Simulation summary

In experiments on unstrained TlMnF3 (cubic perovskite, Pm-3m), the ordered moment is 4.9 μB (for Mn, 4.2 K, neutron diffraction).
Task: estimate the r2SCANh result for perovskite thallium manganese fluoride (under uniaxial strain of +2.25% in the [001] direction).
Answer: maximum local spin moment 4.613 Bohr magnetons

Q: What does GGA-PBEsol give for TiVP4O14 (space group #1) (biaxially strained by +2% in the (001) plane)?
A: The maximum local spin moment is 0.985 Bohr magnetons.

Task: estimate the GGA-PBEsol result for Fe2Se3O9 (space group #176) (under uniaxial strain of -1.5% in the [0001] direction) (remark: not the ground state).
Answer: maximum local spin moment 3.928 Bohr magnetons, strain-induced change in total energy 1.141 meV per atom and tension-positive uniaxial stress -1.370 GPa

Task: estimate the GGA-PBEsol result for the lithium cobalt oxide LiCo3O6 (space group #12).
Answer: maximum local spin moment 0.545 Bohr magnetons

Q: What does GGA-PBEsol give for Gd2SiWO8 (space group #82) (at 2 GPa)?
A: The maximum local spin moment is 6.787 Bohr magnetons.

Q: What does GGA-PBE give for Cs2Ni2Cl3I3 (space group Cm) (-0.5% uniaxial strain along [001])?
A: The maximum local spin moment is 1.363 Bohr magnetons, the strain-induced change in total energy is 0.104 meV per atom and the tension-positive uniaxial stress is -0.153 GPa.

Task: estimate the PBE+U result for Li5CrSi2O8 (space group #5).
Answer: maximum local spin moment 2.910 Bohr magnetons

Q: What does r2SCAN meta-GGA give for Tl2NiC2O6 (space group #148)?
A: The maximum local spin moment is 1.720 Bohr magnetons.

Task: estimate the GGA-PBE result for Mg3Mn6Ge5 (space group P63/m).
Answer: maximum local spin moment 3.020 Bohr magnetons

Task: estimate the GGA-PBE result for Ni2Ti2N3F3 (space group #146) (biaxially strained by -2% in the (0001) plane).
Answer: maximum local spin moment 1.359 Bohr magnetons, strain-induced change in total energy 9.722 meV per atom and mean in-plane stress (negative in compression) -6.608 GPa

Task: estimate the SCAN result for CdMnSeTe (space group #160) (under uniaxial strain of -1% in the [0001] direction) (remark: not the ground state).
Answer: maximum local spin moment 4.438 Bohr magnetons

In the lab, VPO4 (Cmcm) shows an ordered moment of 0.8 μB (for V, at 2 K, by neutron diffraction, on a powder).
Task: estimate the GGA-PBE result for CrVO4-type vanadium(III) phosphate (remark: not the ground state).
Answer: maximum local spin moment 2.119 Bohr magnetons

Task: estimate the GGA-PBE result for Li2Mn3TaO8 (space group C2/m).
Answer: maximum local spin moment 3.552 Bohr magnetons

Q: What does HSE06 hybrid DFT give for H12CuSnN2O6 (space group #2) (biaxially strained by -1.5% in the (100) plane)?
A: The maximum local spin moment is 0.710 Bohr magnetons.

Task: estimate the HSEsol result for a 2D sheet of VSe2 (vanadium diselenide) (uniaxial strain of +1% parallel to the shortest primitive vector) (remark: not the ground state; doubtful).
Answer: maximum local spin moment 1.481 Bohr magnetons

Task: estimate the r2SCAN meta-GGA result for the scandium nickel oxide ScNiO3 (space group #62).
Answer: maximum local spin moment 1.820 Bohr magnetons

Task: estimate the r2SCAN meta-GGA result for Ba2MnB6O12 (space group R-3).
Answer: maximum local spin moment 4.600 Bohr magnetons

Q: What does r2SCAN meta-GGA give for the indium chromium oxide In2CrO5 (space group #63)?
A: The maximum local spin moment is 2.110 Bohr magnetons.

Task: estimate the r2SCAN meta-GGA result for TbTe (space group I4/mmm) (remark: not the ground state).
Answer: maximum local spin moment 5.581 Bohr magnetons

Q: What does PBEsol+U give for a 2D sheet of VS2 (vanadium disulfide) (+2% in-plane biaxial strain)?
A: The maximum local spin moment is 1.233 Bohr magnetons, the strain-induced change in total energy is 8.545 meV per atom and the average in-plane stress (tensile positive) is 2.201 N/m.

Q: What does r2SCAN meta-GGA give for Rb2LiVO4 (space group Cmc21)?
A: The maximum local spin moment is 0.000 Bohr magnetons.

Task: estimate the GGA-PBE result for VO2 (vanadium dioxide) (space group #62).
Answer: maximum local spin moment 1.049 Bohr magnetons and total energy with respect to the I4/m structure -66.19 meV per atom

Task: estimate the PBE+U result for the sodium manganese aluminum fluoride NaMnAlF6 (space group #150).
Answer: maximum local spin moment 4.700 Bohr magnetons

Task: estimate the GGA-PBEsol result for cubic manganese hexafluorozirconate.
Answer: maximum local spin moment 4.571 Bohr magnetons